First-principles data

HSE06 hybrid DFT predicts that Au3PS4 [No. 31] has a formation energy from the elements of -0.06 eV atom⁻¹.

HSE06 hybrid DFT predicts that GaGeSb2 [R-3m] has a θD from elastic constants of 245.9 K.

HSE06 hybrid DFT gives SnAu2Ba2 [No. 71] a formation energy from the elements of -0.73 eV atom⁻¹.

r2SCAN meta-GGA predicts that BiGaMg2O6 [No. 146] (-4.5% biaxial strain in the (10-10) plane, other dimensions held) has a static dielectric constant ε0 of 11.0.

HSE06 hybrid DFT predicts that Al2In5Sb7 [No. 160] (remark: doubtful: it includes the strain energy of another functional's geometry) has a formation energy from the elements of -0.23 eV atom⁻¹.

DFT (PBEsol) predicts that TlLiCs2Cl6 [No. 225] (+1.5% biaxial strain in the (001) plane, other dimensions held) has a lowest q = 0 optical phonon frequency ν_opt (minus sign if imaginary) of 33.67 cm⁻¹, a mean high-frequency relative permittivity of 3.476 and a static refractive index n(0) averaged over directions of 1.864.

DFT (PBEsol) predicts that PtMn3C [No. 115] has an average volume per atom of 11.3 Å3/atom.

r2SCAN meta-GGA predicts that InGaB2N4 [I-42m] (at 1.5 GPa) has a calculated energy gap of 2.39 eV.

r2SCAN meta-GGA gives Sn2Rh [No. 140] (on the lattice of CoSn2) an electronic DOS in a window of about ±0.2 eV centered on the Fermi energy of 0.306 states/eV per atom, an intraband plasma frequency ωp (isotropic average) of 5.621 eV, an ωp (basal plane) of 6.048 eV, an unscreened plasma frequency along c of 4.653 eV, a directionally averaged resistivity–mean free path product of 14.28 10⁻¹⁶ Ω m² and an in-plane ρ0 × λ (⊥ c) of 12.62 10⁻¹⁶ Ω m².

When SnO2 (P42/mnm) is measured, the volume is 11.91 Å³/atom (diffraction). DFT-LDA predicts that SnO2 [No. 70] has an average volume per atom of 13.4 Å3/atom.

SevenNet-l3i5 (machine-learned potential) predicts that OsRbCsO2F4 [No. 8] has a bulk modulus B of 17 GPa.

HSE06 hybrid DFT gives Lu2S [No. 186] a bulk modulus B of 71 GPa.